Calculated properties

MACE-MPA-0 (machine-learned potential) run on Mo1 N6 Nb5 (P-6m2) finished: atomic volume = 10.8 Å^3/atom
GGA-PBE run on copper indium sulfide (P6_3/mmc) finished: formation enthalpy = -0.39 eV per atom; vs expt.: CuInS2 (I-42d): formation enthalpy = -222 kJ/mol (give or take 0.034, from 902 to 1,110 K, by Knudsen-cell mass spectrometry)
GGA-PBE run on ordered Sn0.25Ge0.25Si0.5O2 (P3), (0001) in-plane biaxial strain of +1.6% finished: hole effective mass (harmonic mean over directions) = 2.638 m_0, E_strain = 1.266 meV/atom, avg. in-plane stress (+ = tension) = 0.939 GPa
GGA-PBE run on TiTaMo4 (Amm2), +2.4% uniaxial strain along [001] finished: unit cell dimension a = 4.435 Å, unit-cell parameter b = 3.177 Å, unit-cell edge length c = 13.87 Å, density ρ = 10.41 g/cm3, average nearest-neighbour interatomic distance = 2.729 Å, minimum distance from Ti to its nearest neighbors = 2.729 Å
GGA-PBEsol run on ordered TiSi0.5Ge0.5 (Pmma), ε_biax = +4.5% in the (100) plane, all other strains zero finished: density of states within about 0.2 eV of the Fermi energy = 0.468 states/eV per atom, E_strain = 39.07 meV/atom, avg. in-plane stress (+ = tension) = 8.325 GPa
rVV10 run on TiAl3N4 (P-43m) finished: density of states within about 0.2 eV of the Fermi energy = 0.520 states/eV per atom, largest on-site spin moment = 0.481 μ_B
SCAN run on Pt1 Se1 Te1 (P3m1), uniaxial strain ε = +2% along [1-100] finished: density of states within about 0.2 eV of the Fermi energy = 0.282 states/eV per atom, mean magnitude of the group velocity on the Fermi surface = 5.018 10⁵ m/s
HSE run on YIn2GaO6 (P-6m2) finished: calculated energy band gap = 2.82 eV
GGA-PBEsol run on CuRh2O4 (Fd-3m), at 9 GPa (remark: doubtful: the average over energy may be far from the value at the Fermi level itself, and can even change the other way) finished: density of states within about 0.4 eV of the Fermi energy = 0.635 states/eV per atom, spin polarization around the Fermi energy = -25.53 %
GFN1-xTB (tight binding) run on Cu (Fm-3m) finished: longitudinal sound velocity v_l (polycrystalline) = 3.590 km s⁻¹, polycrystalline shear wave velocity = 1.587 km s⁻¹, θ_D^el = 221.4 K; vs expt.: longitudinal speed of sound = 4759 m/s, or 4.759 km/s (annealed), transverse speed of sound = 2.27 km/s (298 K), Debye temperature = 320 K (fcc, 298 K, calorimetric)
HSE06@PBE run on Al6 As3 P1 Sb2 (Pmm2), uniaxial strain ε = +2.4% along [010] finished: calculated direct band gap = 1.300 eV
GGA-PBEsol run on C1 O1 V2 (R-3m), ε_biax = +2% in the (0001) plane, all other strains zero finished: total DOS at the Fermi energy = 0.558 states/eV per atom, mean magnitude of the group velocity on the Fermi surface = 3.845 10⁵ m/s, E_strain = 13.58 meV/atom, avg. in-plane stress (+ = tension) = 11.86 GPa
CHGNet 0.3.0 (machine-learned potential) run on O6 Sr2 Ta1 Y1 (P4/mmm), at p = 12 GPa finished: atomic volume = 14.0 Å^3/atom; vs expt.: O6 Sr2 Ta1 Y1 (P21/c) at ambient pressure: volume = 14.04 Å³/atom (293 K, diffraction)
GGA-PBEsol run on AuCu3-type YPd3 finished: density of states within about 0.2 eV of the Fermi energy = 0.581 states/eV per atom, mean magnitude of the group velocity on the Fermi surface = 4.065 10⁵ m/s
GW (G₀W₀@PBEsol) run on ordered AlTe0.5Se0.25S0.25 (P3m1) finished: calculated direct band gap = 2.162 eV
GGA-PBE run on B5 P1 Sm1 (P4mm) finished: unit cell dimension a = 4.238 Å, unit-cell edge length c = 4.536 Å, density ρ = 4.798 g/cm3, average nearest-neighbour interatomic distance = 1.864 Å